Calculated properties

Crystal & Space group & System & lab value & Theory & Remark & Result \\
\hline
tellurium-I & - & uniaxially strained by +1.6% along [1-100], zero transverse strain & - & revPBE & doubtful: the differences between the cells may be largely numerical noise or rounding & lowest Γ-point phonon frequency excluding acoustic modes (imaginary reported as negative) 83.12 cm^-1 \\
alpha-LiAlO2 & R-3m & -1.5% uniaxial strain along [0001], other dimensions held & - & PBE & - & lowest Γ-point phonon frequency excluding acoustic modes (imaginary reported as negative) 254.6 cm^-1; average electronic part of the relative permittivity 3.101 \\
Cr2AsBr2I & Pmm2 & - & - & LDA & - & lowest Γ-point phonon frequency excluding acoustic modes (imaginary reported as negative) 34.75 cm^-1 \\
germanium(IV) oxide (GeO₂) & #20 & - & GeO2 (P42/mnm): electronic permittivity 4.4 (along c); GeO2 (quartz, P3121): refractive index 1.735 & PBE & - & lowest Γ-point phonon frequency excluding acoustic modes (imaginary reported as negative) -68.13 cm^-1; average electronic part of the relative permittivity 2.765; static refractive index n(0) averaged over directions 1.663 \\
bismuth sesquioxide (Bi₂O₃) & #167 & - & - & PBE & - & lowest Γ-point phonon frequency excluding acoustic modes (imaginary reported as negative) 67.56 cm^-1 \\
zirconium disulphide (ZrS₂) & - & two-dimensional crystal & - & PBEsol & - & lowest Γ-point phonon frequency excluding acoustic modes (imaginary reported as negative) 159.7 cm^-1 \\
B2 RuAl & Pm-3m & +0.8% uniaxial strain along [001] & - & PET-MAD-S 1.6 (machine-learned potential) & - & lowest Γ-point phonon frequency excluding acoustic modes (imaginary reported as negative) 317.7 cm^-1 \\
Hg₄TeSe₃ & #215 & - & - & PET-OMat-S (machine-learned potential) & - & lowest Γ-point phonon frequency excluding acoustic modes (imaginary reported as negative) 19.61 cm^-1 \\
WS2 & P63/mmc & +2% uniaxial strain along [11-20], other dimensions held & - & PET-OMAD-S+D3(BJ) (machine-learned potential) & - & lowest Γ-point phonon frequency excluding acoustic modes (imaginary reported as negative) 32.19 cm^-1 \\
WSiC2 & P63mc & +3% biaxial strain in the (0001) plane, other dimensions held & - & PET-OMat-S (machine-learned potential) & - & lowest Γ-point phonon frequency excluding acoustic modes (imaginary reported as negative) 59.84 cm^-1 \\
Ag₃Cu₃Al₂ & #166 & - & - & EAM (force field) & - & lowest Γ-point phonon frequency excluding acoustic modes (imaginary reported as negative) 53.99 cm^-1 \\
vanadium(IV) carbide (VC) & #187 & under biaxial strain of +2% in the (0001) plane, other dimensions fixed & - & MACE-MPA-0 (machine-learned potential) & - & lowest Γ-point phonon frequency excluding acoustic modes (imaginary reported as negative) 427.3 cm^-1 \\
ZrW2 & Fd-3m & -1.2% biaxial strain in the (001) plane & - & PW91 & - & lowest Γ-point phonon frequency excluding acoustic modes (imaginary reported as negative) 132.6 cm^-1 \\
Sc₂GeSiO₇ & #8 & - & - & r2SCAN & - & lowest Γ-point phonon frequency excluding acoustic modes (imaginary reported as negative) 106.5 cm^-1; average electronic part of the relative permittivity 3.448; static refractive index n(0) averaged over directions 1.857 \\
LiMgHBr₂ & #10 & - & - & MACE-MPA-0 (machine-learned potential) & - & lowest Γ-point phonon frequency excluding acoustic modes (imaginary reported as negative) -83.69 cm^-1 \\
MgZnO₂ & #156 & [1-100], [11-20] shear strain component = +4.5% & - & rigid-ion Morse (force field) & - & lowest Γ-point phonon frequency excluding acoustic modes (imaginary reported as negative) 129.7 cm^-1 \\
CuIn2Al3O8 & Cm & - & - & SevenNet-l3i5 (machine-learned potential) & - & lowest Γ-point phonon frequency excluding acoustic modes (imaginary reported as negative) 55.50 cm^-1 \\
alpha-gallium(III) fluoride & - & - & refractive index 1.457 (at 589 nm, only one index listed) & PBEsol & - & lowest Γ-point phonon frequency excluding acoustic modes (imaginary reported as negative) 137.3 cm^-1; average electronic part of the relative permittivity 2.343; static refractive index n(0) averaged over directions 1.531; birefringence (ne − no) 0.010 \\
iron diboride (FeB₂) & #62 & - & - & r2SCAN & - & lowest Γ-point phonon frequency excluding acoustic modes (imaginary reported as negative) 248.0 cm^-1 \\
LiNaO & I4/mmm & - & - & PBE & - & lowest Γ-point phonon frequency excluding acoustic modes (imaginary reported as negative) -121.1 cm^-1 \\
Sc₂GeHfO₇ & #8 & - & - & MACE-MPA-0 (machine-learned potential) & - & lowest Γ-point phonon frequency excluding acoustic modes (imaginary reported as negative) 87.77 cm^-1 \\
PbSc2ZrO6 & P4/mmm & - & - & SevenNet-0+D3(BJ) (machine-learned potential) & - & lowest Γ-point phonon frequency excluding acoustic modes (imaginary reported as negative) -277.2 cm^-1 \\
4H-germanium & - & - & - & PBE+rVV10L & - & lowest Γ-point phonon frequency excluding acoustic modes (imaginary reported as negative) 45.42 cm^-1 \\
Li₂ScBiS₄ & #12 & - & - & PET-MAD-S 1.6+D3(BJ) (machine-learned potential) & - & lowest Γ-point phonon frequency excluding acoustic modes (imaginary reported as negative) 82.66 cm^-1 \\